Formula	Symmetry	expt.	Theory	Formation energy per atom [eV per atom]
MoCo3	#59	MoCo3 (P63/mmc): formation enthalpy = -21.2 kJ/mol (298 K, solid-electrolyte emf data)	SevenNet-0 (machine-learned potential)	-0.13
HfAuGa	F-43m	-	r2SCAN meta-GGA	-0.59